At the r²SCAN level, the (101) surface of Mn2FeRh4Sb (I41/amd) shows a specific surface energy of 1.75 J/m².
At the r²SCAN level, Li7BiSe2 (I4/mmm) shows a mass per unit volume of 3.75 g/cc, a ΔE vs. competing phases of 32 meV per atom and a cohesive energy of the solid of 2.92 eV/atom.
At the r²SCAN0 level, erbium orthoaluminate (Pnma) (remark: 4f levels left out) shows a computed band gap of 8.97 eV.
At the r²SCAN level, Cs₁₆W₇O₂₉ (P1) shows a shear modulus μ of 7 GPa and a Young's modulus of 19 GPa.
According to r²SCAN+rVV10, AsS₃ (R32) has a magnetic moment per atom of 0.00 μ_B/atom.
According to r²SCAN, Nb₅Ga₂C₄ (P6₃/mmc) has a magnetic moment per atom of 0.00 μ_B/atom.
According to HSE06, TlBa₂Ga₃Te₂Se₆ (P2/m) has a computed direct gap Eg^dir of 1.53 eV.
According to r²SCAN, D022 NbPd₃ (I4/mmm) has a magnetic moment per atom of 0.00 μ_B/atom.
According to r²SCAN, Be₂BPN₄ (112) (I-42m) (remark: may be polar) has a specific surface energy of 2.84 J/m².
According to HSE06, TlAsO₂ (Pbcm) has a computed direct gap Eg^dir of 3.22 eV and a computed band gap in the presence of spin-orbit coupling of 3.09 eV.
According to BEEF-vdW, on RPBE's structures, SmPd₂Pb (001) (Pmma) has a CH₃ adsorption energy (BEEF-vdW) of 0.62 eV.
According to r²SCAN+rVV10, KBa₂Cr₄P₄ (I4mm) (remark: the magnetic order is undecided) has a site magnetic moment (max.) of 2.90 Bohr magnetons, a spontaneous magnetization of 0.00 T, a magnitude of the spin polarisation of the Fermi-level density of states of 0.00 % and a lowest energy among non-FM spin configurations, referenced to FM of -123.2 meV per magnetic atom.
At the PBE0 level, Lu₇YInAl₇O₂₄ (P-1) shows a formation enthalpy of -3.30 eV/atom.
According to r²SCAN+DMFT at 600 K with a fixed double counting, Fe₄NiSb₄ (I4/m) (double counting: fixed, kelvin: 600) has a relative DMFT spectral weight of the magnetic ions at the poorer gap edge (taken as 0 for no gap or a gap set by a wide band) of 0.00 %.
According to r²SCAN, MnFe₆Ge₆ (P6/mmm) has an incompressibility of 125 GPa.
At the r²SCAN level, the (100) surface of antiperovskite Mn3NiN (Pm-3m) (slab: large) shows an adsorption energy E_ads of C at the r2SCAN level of 1.28 eV, an adsorption energy E_ads of O at the r2SCAN level of -1.20 eV and an E_ads(C) − E_ads(O) (r2SCAN) of 2.48 eV.
According to G0W0 from r²SCAN (with r²SCAN's spin-orbit coupling added), Ca₆Bi₂S₉ (C2/c) has a computed spin-orbit-corrected G0W0 minimum direct gap of 1.69 eV and a computed energy of the minimum direct gap above Eg in G₀W₀ with SO coupling of 0.01 eV.
According to r²SCAN, Lu₂MgHfAs₄ (I4/mmm) has an incompressibility of 87 GPa.
According to PBEsol, ScCo₃B₂ (P6/mmm) has a volume of 9.9 Å³ per atom. In the lab, it shows a volume of 10.27 Å³/atom (diffraction).
According to r²SCAN, La5Ni2Pd2In (P2/m) has a formation enthalpy of -0.55 eV/atom.
According to r²SCAN, Hf₂Zr₇InC₈Sb (P-6m2) has a magnetic moment per atom of 0.00 μ_B/atom.
According to r²SCAN, HfMoB₄ (Immm) has a magnetic moment per atom of 0.00 μ_B/atom.
According to r²SCAN, pyrochlore calcium pyroniobate has a mass per unit volume of 4.42 g/cc, a ΔE vs. competing phases of 40 meV per atom and a cohesive energy of the solid of 6.52 eV/atom. Experimentally, Ca2Nb2O7 (phase not stated) has a density of 4.39 g/cm³.
At the r²SCAN level, LaGaAl₄₄Si₁₄ (P4/m) shows a mass per unit volume of 3.12 g/cc, a ΔE vs. competing phases of 187 meV per atom, a cohesive energy of the solid of 3.69 eV/atom and a DOS(EF) of 0.37 per eV per atom.
At the QSGW level, Ru₂TaIn (Fm-3m) shows a computed band gap of 0.00 eV.
At the r²SCAN level, the (001) surface of Li4CaO (P4/nmm) shows a specific surface energy of 0.45 J/m².
According to r²SCAN+rVV10, In₄PbBi₃ (112) (I4/mcm) (remark: perhaps lowered by a distortion) has a specific surface energy of 0.49 J/m².
At the r²SCAN level, NaCu3Ti4O12 (Cmmm) shows a volume of 10.5 Å³ per atom.
According to r²SCAN, MoReO₆ (Fm-3m) has a formation enthalpy of -1.89 eV/atom.
According to HSE06, Cu₂Nb₄O₁₁ (P1) has a computed direct gap Eg^dir of 2.14 eV.
At the HSE06 level, ZnSnSbP (Cc) shows a computed band gap of 0.93 eV.
According to r²SCAN+U, the (111) surface of Be2NiMnAl2O8 (P21/c) (remark: may be polar) has a specific surface energy of 1.76 J/m².